Crystal & Space group & System & Method & Remark & Result & experiment \\
\hline
FeSi-type PdGa & - & spin-unpolarized & r²SCAN & - & formation energy from the elements -0.66 eV atom⁻¹ & PdGa (P213): formation enthalpy = -143.2 kJ/mol (powder, direct synthesis calorimetry) \\
ferroelectric lithium tantalate & R3c & temperature: 300 & Boltzmann equation in the hybrid HSE06 & - & average κ_L at 300 K (HSE06, BTE) 5.97 W/mK; lattice contribution to the thermal conductivity at 300 K, minimized over direction (Boltzmann equation, HSE06 hybrid functional) 5.31 W/mK; ratio of largest to smallest principal lattice thermal conductivity at 300 K from the phonon Boltzmann equation at the HSE06 level 1.37; average phonon broadening relative to mode frequency at 300 K from the BTE with the HSE06 hybrid functional 3.09 %; HSE06 BTE fraction of phonon thermal conductivity arising from intermode tunneling at 300 K 7.24 % & thermal conductivity = 4.2 W/(m K) (single crystal) \\
Fe2CrAl & Fm-3m & - & r2SCAN+DMFT at 600 K with a fixed double counting & - & light transmittance τ_v (metal film, thickness 10 nm, DMFT) 16 %; calculated paramagnetic-state gap in the dynamical mean-field theory calculation of optical properties 0.0 eV; DMFT optical conductivity integrated up to 0.5 eV, normalized to the band-structure value 71 %; optical absorption coefficient α at λ = 5000 nm (DMFT) 16.9 per μm; DMFT-calculated reflectivity R at λ = 5000 nm 74 %; α_sol (flat surface, DMFT) 34 % & - \\
Mg4PdCu & I422 & - & r²SCAN & - & formation energy from the elements -0.32 eV atom⁻¹ & - \\
MnAl2Si(111) & P42/mnm & spin-unpolarized & r²SCAN & may be polar & surface energy 1.76 J/m2 & - \\
CuIn3Se5 & P1 & - & an independent-particle absorption spectrum (r2SCAN, shifted to HSE06's gap) & - & calculated offset of the absorption edge above E_g 0.08 eV; birefringence at 589 nm 0.131; refractive index at a wavelength of 589 nm 3.04 & - \\
Na2BaSiS4 & I-42m & - & DD-r2SCANH with spin-orbit coupling & - & calculated band gap 4.93 eV & - \\
ullmannite-type PdSbS & - & - & r2SCAN+rVV10 & - & bulk modulus K 101 GPa & - \\
In2Se5 & C2/m & - & r2SCAN with independent particles and HSE06's gap & - & variation of the optical absorption onset with polarisation 0.31 eV; ε_∞ (IPA) 10.37; maximum theoretical power conversion efficiency (PCE) of a solar absorber layer 500 nm thick 20.7 %; absorption coefficient at 589 nm 5.36 per μm & - \\
zavaritskite (bismuth oxyfluoride) & P4/nmm & - & r²SCAN & - & calculated Kane energy at the minimum direct band gap 0.00 eV & - \\
orthorhombic GdVO3 & - & - & r²SCAN & - & formation energy from the elements -3.26 eV atom⁻¹ & - \\
Heusler CuAuZn2 & Fm-3m & - & r²SCAN & - & net spin moment 0.00 μB/atom & - \\
MgCdSe2 & P-4m2 & - & Boltzmann equation in r2SCAN+rVV10 & - & r2SCAN BTE coherent share of κ_lat at 300 K 0.95 %; κ_L anisotropy (max/min) at 300 K from the r²SCAN phonon BTE 1.20; lattice thermal conductivity along the least conductive direction at 300 K (BTE, r2SCAN) 6.00 W/mK; r2SCAN Boltzmann-equation mean phonon linewidth relative to frequency at 300 K 1.24 %; isotropically averaged lattice contribution to the thermal conductivity at 300 K (vdW-corrected r2SCAN) 6.8 W/mK & - \\
RbInTe2 & I4/mcm & - & G0W0@r2SCAN, with spin-orbit coupling where it matters, at 300 K & - & valence-band density of states mass from G₀W₀ 0.73 m_0 & - \\
YTa2Ru3 & P-3m1 & - & r²SCAN & - & net spin moment 0.00 μB/atom & - \\
HfRhSi(112) & Pnma & - & r²SCAN & - & surface energy 2.13 J/m2 & - \\